Computed values

Compound & Space group & System & Functional & Remark & Result & experiment \\
\hline
Cs$_{2}$LiLaBi$_{2}$ & Ibam & - & HSE06 & - & computed direct band gap 1.24 eV & - \\
cristobalite-type boron phosphate & - & - & an optimally tuned hybrid (PBE-based) & - & computed smallest vertical gap minus fundamental gap at the optimally tuned hybrid level 0.25 eV; optimally tuned short-range exact-exchange fraction 37.7 %; Wannier spread Ω of the orbital used for tuning 1.27 Å² & - \\
Sr$_{2}$AgAuP$_{2}$ & Pmma & - & r²SCAN & - & enthalpy of formation -0.97 eV atom⁻¹ & - \\
RbLuBr$_{4}$ & I4$_{1}$/a & - & PBE & - & enthalpy of formation -1.77 eV atom⁻¹ & - \\
elpasolite-type Cs$_{2}$KAgF$_{6}$ & - & - & r2SCAN+rVV10 & - & V/N 19.0 Å^3/atom & volume 19.31 Å³/atom (diffraction) \\
AgInCr2Te4 & I-42m & - & r2SCAN+rVV10 & - & highest magnetic moment on any atom 3.68 Bohr magnetons; saturation magnetisation μ_0M_s 0.37 T; unsigned degree of spin polarisation at E$_{F}$ 100 %; energy of the lowest non-ferromagnetic order relative to the ferromagnetic state 46 meV per magnetic atom & - \\
ThSe & Fm-3m & no spin & r²SCAN & - & crystallographic density D$_{x}$ 9.84 g/cm³; E$_{coh}$ 5.95 eV atom⁻¹; D(E$_{F}$) 0.718 per eV per atom & ThSe (NaCl type, Fm-3m): density 10.16 g/cm³ (X-ray density, X-ray diffraction) \\
Zn2Al3As3Te2 & Imm2 & - & r2SCANh & - & net magnetization 0.00 Bohr magnetons per atom & - \\
thallium dihydrogen phosphate & P2$_{1}$ & - & r2SCAN+rVV10 & - & enthalpy of formation -1.69 eV atom⁻¹ & - \\
gallium monoxide & Imm2 & - & r²SCAN & - & crystallographic density D$_{x}$ 4.65 g/cm³; E$_{coh}$ 4.57 eV atom⁻¹ & - \\
K$_{2}$PdBr$_{5}$ & P4/mmm & - & HSEsol & - & computed direct band gap 1.12 eV; crystallographic density D$_{x}$ 3.65 g/cm³; energy above the lowest-energy combination of other phases 26 meV/atom & - \\
demicheleite-(I) (BiSI) & Pnma & - & r²SCAN & - & enthalpy of formation -0.49 eV atom⁻¹ & formation enthalpy -121.7 kJ/mol (powder, 298 K, EMF of concentration cells) \\
Gd$_{4}$Ag$_{15}$In$_{5}$ & R3m & - & r²SCAN & - & V/N 20.5 Å^3/atom & - \\
Ca2Ni3Ge2 & Pmma & - & r²SCAN & - & net magnetization 0.00 Bohr magnetons per atom & - \\
CuSn$_{2}$P$_{2}$ & R$\bar{3}$m & - & PBE & - & enthalpy of formation 0.07 eV atom⁻¹ & - \\
RbBaGaBi$_{2}$ & C2/m & - & r²SCAN & - & net magnetization 0.00 Bohr magnetons per atom & - \\
Na$_{2}$SnS$_{3}$ & C2/m & - & HSEsol & - & computed direct band gap 2.83 eV; crystallographic density D$_{x}$ 3.48 g/cm³; energy above the lowest-energy combination of other phases -38 meV/atom & Na2SnS3 (α (low-temperature), monoclinic, C2/c): density 3.39 g/cm³ (experimental density) \\
Li$_{2}$SrCaH$_{6}$ & P4/mmm & - & DD-RSH-CAM with spin-orbit coupling & - & computed energy gap 3.23 eV & - \\
Nb2B3 & Cmcm & - & PBE & - & crystallographic density D$_{x}$ 7.15 g/cm³; energy above the lowest-energy combination of other phases -7 meV/atom; E$_{coh}$ 7.33 eV atom⁻¹; D(E$_{F}$) 0.28 per eV per atom & - \\
Li2TmMg6 & P-31m & - & r²SCAN & 4f moments left out; the magnetic order is undecided & net magnetization 0.02 Bohr magnetons per atom & - \\
CsFeO$_{2}$ & I$\bar{4}$2d & - & r2SCAN linear response, Monte Carlo & - & T_N (linear response) 1056 K & - \\
Li$_{3}$Zn & Fm$\bar{3}$m & - & PBE & - & crystallographic density D$_{x}$ 2.18 g/cm³; energy above the lowest-energy combination of other phases 5 meV/atom; E$_{coh}$ 1.59 eV atom⁻¹; D(E$_{F}$) 0.46 per eV per atom & - \\
LaNi$_{2}$H$_{7}$ & P6/mmm & - & r²SCAN & - & enthalpy of formation -0.28 eV atom⁻¹ & - \\
Tl$_{2}$F$_{3}$ & P2$_{1}$/c & - & r2SCAN+rVV10 & - & V/N 19.6 Å^3/atom & - \\
ThV$_{2}$O$_{7}$ & I4/mmm & - & r²SCAN & - & V/N 12.2 Å^3/atom & ThV2O7 (Pna21): volume 14.23 Å³/atom (293 K, diffraction) \\
VMo$_{3}$H$_{4}$ & P6$_{3}$/mmc & - & r²SCAN & - & shear elastic modulus 98 GPa; tensile modulus 259 GPa & - \\
ZrOsP & P$\bar{6}$2m & spin polarisation off & PBE & - & crystallographic density D$_{x}$ 11.16 g/cm³; E$_{coh}$ 6.97 eV atom⁻¹; D(E$_{F}$) 0.70 per eV per atom & - \\
KEuCo$_{2}$O$_{6}$ & P4/mmm & - & r²SCAN & - & highest magnetic moment on any atom 6.10 Bohr magnetons; saturation magnetisation μ_0M_s 0.09 T; unsigned degree of spin polarisation at E$_{F}$ 60 %; energy of the lowest non-ferromagnetic order relative to the ferromagnetic state -31 meV per magnetic atom & - \\
CrCo2B4 & Immm & - & PBE & - & net magnetization 0.00 Bohr magnetons per atom & - \\
LiScGe2O6 & R3 & - & r²SCAN & - & V/N 9.6 Å^3/atom & - \\
SrTa2O6 & Pnma & - & HSE06 & - & computed direct band gap 4.84 eV; computed SOC-corrected band gap 4.82 eV; crystallographic density D$_{x}$ 7.63 g/cm³; energy above the lowest-energy combination of other phases -27 meV/atom & band gap 4.4 eV (orthorhombic), band gap 4.4 eV (powder, diffuse-reflection absorption spectroscopy) \\
stannite CuMn$_{2}$InSe$_{4}$ & - & - & r²SCAN & - & V/N 24.7 Å^3/atom & - \\